Simulation summary

Calculations on Sc3Os2Au (P4/mmm) with PBEsol yield a volume of 17 A^3/atom.
Calculations on Cs2GaScO4 (P2/m) with r2SCAN+D3(BJ) yield a hole eff. mass (directional harmonic avg.) of 0.980 m_e.
Calculations on ScPdGa (P-6m2) with BLYP yield a near-Fermi-level density of states (DOS, window half-width ≈ 0.2 eV) of 0.640 states/eV per atom and a mean Fermi velocity ⟨vF⟩ of 4.177 10⁵ m/s.
Calculations on Au3VTe4 (P-43m) with PBEsol yield a calculated minimum vertical band gap of 0.715 eV.
With HSE12, we obtain for Sr2Fe2OS2F2 (I4/mmm) a largest single-site spin moment (m_max) of 3.526 μ_B. As measured, it has an ordered moment of 3.3 μB (for Fe, give or take 0.1, taking the structure to be a non-collinear two-k one, at 12 to 20 K, by neutron diffraction, on a powder).
With PBEsol, we obtain for Na2TlPSe4 (I-42m) a CBM effective mass of 0.88 m_e.
With PBEsol, we obtain for BaZnGe (P63/mmc) (remark: without LO-TO splitting) a top zone-centre optical mode of 193 cm-1.
With HSE12, we obtain for Ti2CSi MAX phase a volume of 13 A^3/atom.
Calculations on ordered Ta0.5Nb0.5Pt (C2/m) with LDA yield a near-Fermi-level density of states (DOS, window half-width ≈ 0.4 eV) of 0.792 states/eV per atom.
Calculations on SrZrF6 (Cmme) with r2SCAN (remark: without LO-TO splitting) yield a top zone-centre optical mode of 572 cm-1.
With PBEsol, we obtain for Sr3Zn2O5 (Immm) a calculated band-gap energy of 0.2 eV.
With MGGAC, we obtain for VSe2 (R3m) (at 3 GPa) a net magnetization of 0.3 μB per atom.